Simulation summary

1. ordered Ge0.5Si0.5O2 [Cm], -2% biaxial strain in the (100) plane: PBE volume 18.7 Å³ per atom
2. EuLi4Pr2Si4 [Immm]: PBE+U volume 20.7 Å³ per atom
3. HfO6Sc2Sr [Imm2], at 16 GPa: PBEsol volume 11.4 Å³ per atom
4. GaN [Fmm2]: LDA (remark: doubtful: it relaxed to a cell whose proportions differ from the given one's by over 8%) volume 12.4 Å³ per atom [measured: GaN (P63mc): volume 11.52 Å³/atom (diffraction)]